First-principles data

We ran DFT (PBEsol) on Cd6ZnS7 (cadmium zinc sulfide) (space group R3m, rhombohedral) and found that its a-axis lattice constant is 4.066 angstrom, its lattice parameter c is 70.10 angstrom, its density is 4.787 g/cm³ and its mean nearest-neighbour distance is 2.477 angstrom. We ran HSE06 hybrid DFT on VHf2NbC4 (space group Cmmm) and found that its E_form is -0.7 eV/atom. We ran QSGW on gallium tantalate (GaTaO4) (space group Cmmm, orthorhombic) ([100] axis strained uniaxially by +3%) and found that its calculated electronic band gap is 4.5 eV. Experiment gives unstrained GaTaO4 (P2/c) a band gap of 4.61 eV (powder, diffuse reflectance). We ran HSE06 hybrid DFT on AgAsIn2S2 (space group I-4m2, tetragonal) (pressure: 1 GPa) and found that its calculated lowest direct bandgap is 0.838 eV. We ran r2SCAN meta-GGA on TiW2 intermetallic (space group Fd-3m, cubic) and found that its a-axis lattice constant is 7.439 angstrom, its density is 13.41 g/cm³ and its mean nearest-neighbour distance is 2.781 angstrom. When As2Ga2In5P5 (space group R3m, rhombohedral) is calculated with r2SCAN+D3(BJ)-ATM, the calculated lowest direct bandgap is 0.570 eV. When BiInO6SbY (space group R3, rhombohedral) (pressure: 2 GPa) is calculated with HSE06 hybrid DFT, the average volume per atom is 16 Å³ per atom. We ran LDA+U on Y3CuO6 (yttrium copper oxide) (space group P2/m, monoclinic) and found that its calculated electronic band gap is 0.8 eV. When BeCd3S3Te (space group R3m, rhombohedral) is calculated with HSE06 hybrid DFT, the density is 4.862 g/cm³, the mean nearest-neighbour distance is 2.336 angstrom, the a-axis lattice constant is 8.118 angstrom and the average of the 4 shortest interatomic distances from the Cd site is 2.621 angstrom. We ran PET-OMat-S (machine-learned potential) on As6Ga7P (space group R3m, rhombohedral) and found that its E_form is -0.3 eV/atom. We ran DFT (PBEsol) on CGe3Ta8 (space group P422, tetragonal) (remark: without LO-TO splitting) and found that its highest-frequency Γ mode without LO–TO splitting is 335 1/cm. We ran PET-OMAD-S (machine-learned potential) on AlB (aluminum boride) (space group R-3m, rhombohedral) and found that its average volume per atom is 11 Å³ per atom. When As2Ga7P5 (space group R3m, rhombohedral) is calculated with HSE06 hybrid DFT, the calculated electronic band gap is 1.9 eV. We ran PET-OMat-S (machine-learned potential) on thallium tantalum selenide (Tl3TaSe4) (space group I-43m, cubic) (with the lattice vectors of Tl3TaS4) (remark: without LO-TO splitting) and found that its highest-frequency Γ mode without LO–TO splitting is 267 1/cm. We ran r2SCAN+rVV10 on WTe2 (space group R3m) (+1.5% biaxial strain in the (0001) plane) and found that its average volume per atom is 27 Å³ per atom. We ran rev-vdW-DF2 on rhombohedral graphite (carbon) ((0001) biaxial strain, ε = -2.4%) and found that its strain energy is 42.49 meV/atom and its average in-plane normal stress (+ tensile, − compressive) is -33.81 GPa.